DFT results

| compound | symmetry | case | observed | functional | remark | result |
|---|---|---|---|---|---|---|
| rhombohedral silver bismuth selenide | R-3m | +0.8% equibiaxial strain in (10-10) | unstrained AgBiSe2 (P-3m1): density 7.95 g/cm³ (300 K, X-ray density); unstrained AgBiSe2 (R-3m): a = 4.165, c = 19.793 Å (diffraction) | GGA-PBE | - | unit-cell parameter a 4.180 angstrom; unit cell dimension c 20.00 angstrom; D_calc 7.756 g/cm3; mean distance to the closest neighbouring atom 2.901 angstrom; min. Se–1NN distance 2.873 angstrom; maximum first-shell bond length around selenium 2.990 angstrom |
| Zr3MoN4 | Cmmm | at 3 GPa | - | GGA-PBEsol | - | unit-cell parameter a 6.275 angstrom; b lattice parameter 8.942 angstrom; unit cell dimension c 3.182 angstrom; D_calc 7.918 g/cm3; mean distance to the closest neighbouring atom 2.229 angstrom; min. Zr–1NN distance 2.219 angstrom |
| Ru2GeSi | P21 | +0.75% uniaxial strain along [010] | - | GGA-PBE | - | unit-cell parameter a 4.795 angstrom; b lattice parameter 4.853 angstrom; unit cell dimension c 4.811 angstrom; D_calc 8.987 g/cm3; mean distance to the closest neighbouring atom 2.426 angstrom; min. Ru–1NN distance 2.411 angstrom |
| PbZrO2Se | P4/mmm | external pressure of 15 GPa | - | GGA-PBE | doubtful: the cell may not be fully relaxed | unit-cell parameter a 4.056 angstrom; unit cell dimension c 5.174 angstrom; D_calc 7.986 g/cm3; mean distance to the closest neighbouring atom 2.307 angstrom; min. O–1NN distance 2.028 angstrom; maximum first-shell bond length around oxygen 2.029 angstrom |
| Mg2GeSiN4 | Pc | +0.8% axial strain in the [100] direction | - | GGA-PBEsol | - | unit-cell parameter a 5.125 angstrom; b lattice parameter 6.534 angstrom; unit cell dimension c 5.375 angstrom; D_calc 3.789 g/cm3; mean distance to the closest neighbouring atom 1.861 angstrom; min. N–1NN distance 1.751 angstrom |
| Mo4SSe7 | P3m1 | -1.5% equibiaxial strain in (0001) | - | PBE+D3(BJ) | - | unit-cell parameter a 3.212 angstrom; unit cell dimension c 25.45 angstrom; D_calc 7.074 g/cm3; mean distance to the closest neighbouring atom 2.498 angstrom; min. Mo–1NN distance 2.405 angstrom; maximum first-shell bond length around molybdenum 2.524 angstrom |
| RuAg | Cmmm | external pressure of 3 GPa | - | GGA-PBEsol | - | unit-cell parameter a 2.746 angstrom; b lattice parameter 4.540 angstrom; unit cell dimension c 4.778 angstrom; D_calc 11.65 g/cm3; mean distance to the closest neighbouring atom 2.653 angstrom; min. Ru–1NN distance 2.653 angstrom |
| MgCd2ZnS4 | Pm | +2.4% biaxial strain in the (001) plane | - | GGA-PBEsol | - | unit-cell parameter a 6.699 angstrom; b lattice parameter 4.094 angstrom; unit cell dimension c 6.781 angstrom; D_calc 3.953 g/cm3; mean distance to the closest neighbouring atom 2.426 angstrom; min. Cd–1NN distance 2.508 angstrom |
| GeSi4 | R-3m | - | - | GGA-PBE | - | unit-cell parameter a 3.903 angstrom; unit cell dimension c 47.76 angstrom; D_calc 2.925 g/cm3; mean distance to the closest neighbouring atom 2.375 angstrom; min. Ge–1NN distance 2.401 angstrom; maximum first-shell bond length around germanium 2.426 angstrom |
| HfMoN2 | P-6m2 | - | - | GGA-PBEsol | - | unit-cell parameter a 2.927 angstrom; unit cell dimension c 5.769 angstrom; D_calc 11.73 g/cm3; mean distance to the closest neighbouring atom 2.189 angstrom; min. N–1NN distance 2.155 angstrom; maximum first-shell bond length around nitrogen 2.291 angstrom |
| RbAgF3 | Pm-3m | - | - | DFT-LDA | - | unit-cell parameter a 4.257 angstrom; D_calc 5.389 g/cm3; mean distance to the closest neighbouring atom 2.305 angstrom; min. Rb–1NN distance 3.010 angstrom; maximum first-shell bond length around rubidium 3.010 angstrom |
| Ba3ZrHf2O9 | P4/mmm | - | - | DFT-LDA | - | unit-cell parameter a 4.128 angstrom; unit cell dimension c 12.39 angstrom; D_calc 7.901 g/cm3; mean distance to the closest neighbouring atom 2.231 angstrom; min. O–1NN distance 2.053 angstrom; maximum first-shell bond length around oxygen 2.084 angstrom |
| FePtPd2Ni4 | P4mm | - | - | r²SCAN | - | unit-cell parameter a 3.721 angstrom; unit cell dimension c 7.243 angstrom; D_calc 11.56 g/cm3; mean distance to the closest neighbouring atom 2.521 angstrom |
| Si5GeN8 | Pm | +4.5% biaxial strain in the (001) plane | - | GGA-PBE | - | unit-cell parameter a 8.065 angstrom; b lattice parameter 3.088 angstrom; unit cell dimension c 7.645 angstrom; D_calc 3.334 g/cm3; mean distance to the closest neighbouring atom 1.767 angstrom; min. N–1NN distance 1.727 angstrom |
| FeGe2 | Fmmm | +1% biaxial strain in the (110) plane | unstrained FeGe2 (tetragonal, I4/mcm): density 7.7 g/cm³ | GGA-PBEsol | - | unit-cell parameter a 4.932 angstrom; b lattice parameter 8.187 angstrom; unit cell dimension c 8.330 angstrom; D_calc 7.944 g/cm3; mean distance to the closest neighbouring atom 2.506 angstrom; min. Fe–1NN distance 2.466 angstrom |
| cubic lead zirconate | Pm-3m | - | a = 4.16 Å (cubic perovskite, paraelectric, 523 K), density 7.9826 g/cm³ (cubic perovskite, 520 K, X-ray density from lattice constant) | GGA-PBE | - | unit-cell parameter a 4.187 angstrom; D_calc 7.835 g/cm3; mean distance to the closest neighbouring atom 2.267 angstrom; shortest Pb nearest-neighbor distance 2.961 angstrom |
| TiSi3O8 | P-4m2 | external pressure of 6 GPa | - | GGA-PBE | - | unit-cell parameter a 5.329 angstrom; unit cell dimension c 7.667 angstrom; D_calc 1.984 g/cm3; mean distance to the closest neighbouring atom 1.614 angstrom; average Ti-site bond length (4 nearest neighbors) 1.769 angstrom |
| RuCoSi4 | R-3m | - | - | GGA-PBEsol | - | unit-cell parameter a 3.739 angstrom; unit cell dimension c 20.24 angstrom; D_calc 5.537 g/cm3; mean distance to the closest neighbouring atom 2.303 angstrom; min. Co–1NN distance 2.251 angstrom; maximum first-shell bond length around cobalt 2.316 angstrom |
| Pt2Ni2SiGe3 | Pm | -1.5% biaxial strain in the (010) plane | - | r²SCAN | - | unit-cell parameter a 5.396 angstrom; b lattice parameter 3.641 angstrom; unit cell dimension c 5.893 angstrom; D_calc 10.81 g/cm3; mean distance to the closest neighbouring atom 2.388 angstrom; min. Si–1NN distance 2.315 angstrom |
| Mn5FeO8 | Cm | - | - | PBE+U | - | unit-cell parameter a 10.62 angstrom; b lattice parameter 6.130 angstrom; unit cell dimension c 6.085 angstrom; angle β between the conventional lattice vectors a and c 124.7 degrees |
| Fe3CoB4 | Pm | -2.25% equibiaxial strain in (001) | - | GGA-PBE | - | unit-cell parameter a 3.881 angstrom; b lattice parameter 2.903 angstrom; unit cell dimension c 5.510 angstrom; D_calc 7.214 g/cm3; mean distance to the closest neighbouring atom 1.931 angstrom; min. Co–1NN distance 2.079 angstrom |
| InHF2 | P4/mmm | -1.6% equibiaxial strain in (001) | - | GGA-PBEsol | - | unit-cell parameter a 4.134 angstrom; unit cell dimension c 3.691 angstrom; D_calc 4.049 g/cm3; mean distance to the closest neighbouring atom 1.956 angstrom; min. F–1NN distance 2.067 angstrom; maximum first-shell bond length around fluorine 2.067 angstrom |
| PrCo7O12 | Immm | - | - | PBE+U | - | unit-cell parameter a 7.201 angstrom; b lattice parameter 7.202 angstrom; unit cell dimension c 7.221 angstrom |
| CsInCl2 | Cmcm | - | - | GGA-PBE | - | unit-cell parameter a 4.422 angstrom; b lattice parameter 22.11 angstrom; unit cell dimension c 6.204 angstrom; D_calc 3.490 g/cm3; mean distance to the closest neighbouring atom 3.171 angstrom |